First-principles data

## AlB2-type chromium diboride
DFT-r2SCAN results
cell parameter a: 2.981 Å
lattice parameter c: 3.055 Å
mass density: 5.199 g cm⁻³
average nearest-neighbor distance: 1.915 Å
mean interatomic distance between chromium and its 12 nearest neighbouring atoms: 2.301 Å
measured: a = 2.969, c = 3.066 Å (θ, AlB2 type), density = 5.2 g/cm³ (ceramic, bulk density)

## Na2H2ClF3 (Pm)
DFT-r2SCAN results
remark: without LO-TO splitting
top zone-centre optical mode: 2188 1/cm

## Ba3SiSe3SO (Cm, #8)
AK13 results
remark: doubtful
conduction-band effective mass: 0.88 m_0

## PbAl4 (I4/m, #87)
PET-OMat-S (machine-learned potential) results
remark: without LO-TO splitting
top zone-centre optical mode: 229 1/cm

## TiPdGe (P-62m)
DFT-r2SCAN results
cell parameter a: 6.593 Å
lattice parameter c: 3.716 Å
mass density: 8.080 g cm⁻³
average nearest-neighbor distance: 2.562 Å
measured: a = 6.603, c = 3.7 Å (X-ray diffraction)

## RuBr3 (C2/m)
rVV10 results
net magnetic moment μ: 0.2 Bohr magnetons per atom

## wurtzite beryllium selenide (P63mc, #186), under +3% shear between [1-100] and [11-20]
GW (G₀W₀@r²SCAN) results
calculated band-gap energy: 4.4 eV
measured: unstrained BeSe (F-43m): band gap = 4.2 eV

## BaCdO2 (P3121)
DFT-HSE06 results
bulk elastic modulus: 76 GPa